WMoN2 (Pmm2) (-1% biaxial strain in the (100) plane) was studied in PBEsol, where its cell volume per atom equals 10 Å³/atom. AlBN2 (P-6m2) (at a pressure of 2 GPa) was studied in rVV10, where its ΔV/V equals -5.969 %. cubic perovskite BaZrO3 was studied in PBE, where its ΔE_f equals -3.3 eV per atom. In the lab, BaZrO3 (Pm-3m) shows a formation enthalpy of -1779.4 kJ/mol. Within PBE, In3Ga5N4As4 (P3m1) (-0.75% strain applied along the [1-100] axis) is found to have a mean transverse normal strain of 0.216 %. Hg6S2Se3Te (P3m1) ((0001) in-plane biaxial strain of -1%) was studied in Stillinger-Weber (force field), where its cell volume per atom equals 28 Å³/atom. Within PBE, Pb4CdSe3Te2 (Cm) is found to have a bulk modulus K of 42 GPa. tetragonal PtS was studied in PET-OMat-S (machine-learned potential), where its lowest optical phonon frequency at Γ (imaginary shown as negative) equals 106.4 cm⁻¹. Within PBEsol, Ni3TeO6 (R3) (-2% biaxial strain in the (0001) plane) is found to have a cell volume per atom of 10 Å³/atom. In experiments on unstrained Ni3TeO6 (R3), the volume is 10.37 Å³/atom (292 K, diffraction).